Ag3AsS3 (R3c)
functional: r2SCAN meta-GGA
average volume per atom: 21.7 A^3/atom
measured: volume = 20.98 Å³/atom (diffraction)

stibnite (Sb2S3)
functional: HSE06 hybrid DFT
calculated smallest valence-to-conduction band separation at the same k-point: 1.71 eV
calculated band gap including spin-orbit coupling: 1.63 eV
measured: smallest direct gap = 1.72 eV (single crystal, optical absorption), band gap = 1.7 eV (orthorhombic, 300 K)

AlTc3WB4 (#44)
functional: a learned potential, which relaxed it where DFT didn't
volume of the structure optimised with an ML potential alone: 10.24 A^3/atom
formation energy E_f from a purely MLIP-based relaxation: -0.380 eV/atom
ML-potential energy above competing phases at the potential's own optimised structure: 43 meV per atom

GaSeBr (#31)
functional: HSE06+D3
total magnetic moment per atom: 0.00 μB per atom

LiPt2Al4 (R-3m)
functional: r2SCAN meta-GGA
total magnetic moment per atom: 0.00 μB per atom

Lu2PdZn (Fm-3m)
functional: r2SCAN, for the best-conducting or the mean polarisation
lowest plasmon energy for the electric field along the most conductive direction or averaged over directions: 11.91 eV

SnLi2O3 (#15)
functional: an optimally tuned hybrid (PBE-based, with a spin-orbit correction)
calculated energy difference ΔEg between the smallest direct and fundamental band gaps using the optimally tuned (OT) hybrid: 0.06 eV

LaPdGe (Imm2)
functional: r2SCAN meta-GGA
total magnetic moment per atom: 0.00 μB per atom